Simulation summary

According to r²SCAN, cubic CuAg3I4 (space group P-43m) has a calculated VBM–CBM gap of 1.61 eV.
At the PBEsol level, hexagonal PdIr3Co12 (space group P-6m2) shows a calculated VBM–CBM gap of 0.00 eV.
According to PBEsol, the (11-20) surface plane of trigonal In2AlAs2Sb (space group P3m1) (thickness t = 6.5 Å) has a calculated VBM–CBM gap of 0.24 eV.
According to r2SCAN+D3(BJ), a sheet of gamma-GaSe (space group R3m) (2 layers) has a calculated VBM–CBM gap of 2.06 eV. In the lab, GaSe (R3m) shows a band gap of 2.3 eV (film, doped, 3 layers, 77 K, Scanning tunnelling spectroscopy).
At the HSE06@PBE level, the (010) surface plane of orthorhombic InGaAlP3 (space group Imm2) (thickness t = 8.0 Å) shows a calculated VBM–CBM gap of 1.98 eV.
At the HSE06 level, W2S3Se (space group P3m1) shows a calculated VBM–CBM gap of 1.32 eV.
According to PBE, the (10-10) surface plane of rhombohedral MgZnO2 (space group R-3m) (thickness t = 4.4 Å) has a calculated VBM–CBM gap of 0.93 eV. As measured, Mg0.5Zn0.5O (alloy) has a band gap of 4.5 eV (film).
At the PBEsol level, the (001) surface of marcasite FeTe2 (space group Pnnm) (3.8 Å film) (remark: doubtful) shows a calculated VBM–CBM gap of 0.00 eV. Experimentally, bulk FeTe2 (marcasite, Pnnm) has a band gap of 0.92 eV (polycrystal, thermal gap, from data above 600 K).
At the HSE06@PBE level, monoclinic SnSi2O6 (space group C2/c) shows a calculated VBM–CBM gap of 4.83 eV.
At the HSE06 level, rock-salt PbTe (space group Fm-3m) shows a calculated VBM–CBM gap of 1.01 eV. As measured, it has a band gap of 0.31 eV (direct).
At the PBEsol level, tetragonal Co5Ge2Si3 (space group P4/mmm) shows a calculated VBM–CBM gap of 0.00 eV.
At the rev-vdW-DF2 level, an isolated sheet of monoclinic Sn2SSe (space group P21/m) (1 monolayer) shows a calculated VBM–CBM gap of 1.02 eV.